Calculated properties

## NiZnInBi (P3m1), (11-20) surface, 4.3 Å film
AM05 results
workfunction: 3.99 eV

## (001)-oriented rock-salt LiBr surface (Fm-3m), t<sub>film</sub> = 8.1 Å
SCAN results
calculated energy band gap: 5.76 eV
expt.: bulk LiBr (rock salt, Fm-3m): band gap 7.6 eV (mostly low-temperature values)

## A-La<sub>2</sub>O<sub>3</sub>, barium-on-lanthanum substitution, 1/12 substitution
HSE results
calculated maximum bandgap in the neighbourhood of the Fermi energy: 5.059 eV
calculated E<sub>gap</sub> (HOMO-LUMO): 0.000 eV
net spin magnetic moment per cell: 1 Bohr magnetons
largest local magnetic moment (spin contribution): 0.109 Bohr magnetons
expt.: undoped La2O3 (P-3m1): band gap 6.0 eV (approximate)

## (001)-oriented rock-salt PbS surface, t<sub>film</sub> = 14.8 Å
LAK results
ionisation energy: 4.48 eV
expt.: PbS (Fm-3m): ionisation energy 5 eV (photoemission threshold)

## AlGa2N3 (Imm2), (100) surface, 9.5 Å film
HSE06@PBE results
calculated energy band gap: 3.24 eV
expt.: AlGa2N3 (alloy, P63mc): band gap 4.09 eV (film, photoluminescence peak)

## (110)-oriented ordered Sc<sub>0.5</sub>In<sub>0.5</sub>N surface (P4/mmm), t<sub>film</sub> = 11.3 Å
GGA-PBE results
EA: 3.50 eV

## ScBi<sub>2</sub>SbSe<sub>2</sub>Te<sub>4</sub> (Pm)
PBE+D3(BJ) results
remark: doubtful
electron band mass: 0.31 m0

## Pb3SiGe2C6 (P31m)
GGA-PBE results
cell parameter a: 6.011 angstrom
c lattice constant: 5.773 angstrom

## Al<sub>9</sub>NbTa<sub>2</sub> (Fmmm), tungsten-on-tantalum substitution, 1/6 substitution
PET-OMAD-S (machine-learned potential) results
substitutional energy: 0.70 eV

## (100)-oriented GeSi<sub>5</sub> surface (Imm2), hydrogen-terminated film, 7.8 Å thick
DFT-LDA results
EA: 3.72 eV

## Y<sub>3</sub>Na<sub>3</sub>Se<sub>5</sub>S (Cm)
r²SCAN results
mean clamped-ion dielectric constant: 5.256
isotropically averaged refractive index n(λ → ∞): 2.293

## (110)-oriented AlCrMo surface (I4mm), t<sub>film</sub> = 6.6 Å
GGA-PBE results
remark: doubtful
surface formation energy: 2.15 J m-2

## (010)-oriented TiSc<sub>2</sub>SiO<sub>7</sub> surface (Cm), t<sub>film</sub> = 13.2 Å
GGA-PBE results
ionisation energy: 6.26 eV

## Ni<sub>3</sub>Co<sub>2</sub>Fe<sub>3</sub> (P-4m2)
DFT-LDA results
electronic DOS in a window of about ±0.4 eV centered on the Fermi energy: 1.041 states/eV per atom
spin polarization near the Fermi level: -30.92 %
largest local magnetic moment (spin contribution): 2.552 Bohr magnetons

## CuPt-ordered In<sub>0.5</sub>Ga<sub>0.5</sub>Sb
DFT-LDA results
remark: doubtful: it includes the strain energy of another functional's geometry
ΔE<sub>f</sub>: -0.10 eV per atom

## (11-20)-oriented WC-type NbN surface, t<sub>film</sub> = 7.3 Å
GGA-PBE results
electronic DOS in a window of about ±0.2 eV centered on the Fermi energy: 0.541 states/eV per atom